According to DFT-PBEsol, SnBi₁₂O₂₀ in I23 has an elastic stiffness coefficient c44 of 26.58 GPa, a polycrystalline Poisson's ratio ν (Hill average) of 0.255, a longitudinal wave speed c_L in a polycrystal of 3.338 km s⁻¹, a transverse sound velocity v_t of the polycrystalline aggregate of 1.914 km s⁻¹ and a θ_D^el of 251.1 K.
According to OFR2, Ti₅Sc in P6̄2m has a density of states within about 0.4 eV of the Fermi energy of 1.128 states/eV per atom.
According to PET-OMat-S (machine-learned potential), ZnAl2Se4 in P-42m has an atomic volume of 24.6 Å³ per atom. When ZnAl2Se4 (I-4) is measured, the volume is 23.58 Å³/atom (diffraction).
According to MACE-MPA-0 (machine-learned potential), GaZn₃Ti₂ in Pmm2 has an atomic volume of 15.2 Å³ per atom.
At the DFT-PBEsol level, ScYRb₂S₄ in P3̄m1 shows an elastic stiffness coefficient c33 of 92.43 GPa, an elastic stiffness coefficient c44 of 29.06 GPa, a polycrystalline Poisson's ratio ν (Hill average) of 0.247, a longitudinal wave speed c_L in a polycrystal of 4.944 km s⁻¹, a transverse sound velocity v_t of the polycrystalline aggregate of 2.867 km s⁻¹ and a θ_D^el of 324.4 K.
According to HISS, ScIrGa2 in Cmcm (at 3 GPa) has an atomic volume of 16.3 Å³ per atom.
At the AM05 level, MoP2 in C2/m (+1.5% biaxial strain in the (001) plane) shows a density of states within about 0.2 eV of the Fermi energy of 0.283 states/eV per atom.
At the rMS-RPBEl level, Ti₃Te₂ in I4/mmm shows a density of states within about 0.4 eV of the Fermi energy of 0.802 states/eV per atom.